DFT results

- SrCuScSe3 in P21/m: DD-r2SCANH with spin-orbit coupling computed band gap 1.41 eV
- Rb2GeBr4 in I4/mmm: r²SCAN magnetic moment 0.00 μB/atom
- RbF3 in Pa-3, treated as non-magnetic: r²SCAN computed least direct gap 2.98 eV
- AsI3 in P-1: r2SCAN+D4 volume 40.2 Å³/atom [experiment: AsI3 (R-3): volume 40.19 Å³/atom (diffraction)]
- NaAgHgCl5 in Cc: a test of r2SCAN+rVV10's magnetic order (no splitting calculated) mean altermagnetic splitting in HSE06 0.000 eV
- B5C2 in C2/m: r²SCAN formation energy 0.01 eV/atom
- Mn2V3O8 in P63mc: r2SCAN+U formation energy -2.33 eV/atom
- FeCr3S6 in P-1: r²SCAN formation energy -0.90 eV/atom
- Tl2Sn2S5 in C2/c: r²SCAN computed least direct gap 1.77 eV [experiment: band gap 1.17 eV]
- Ta2Co in I4/mcm: r²SCAN formation energy -0.18 eV/atom
- MnNb3N3 in Pm-3m: r²SCAN largest atomic moment 3.60 μB, magnetisation 0.58 T, size of the spin polarisation at Fermi level 12 %, lead of parallel spins over the best other order 77 meV per magnetic atom
- Lu3Rh2In4 in P-6: PBE volume 22.0 Å³/atom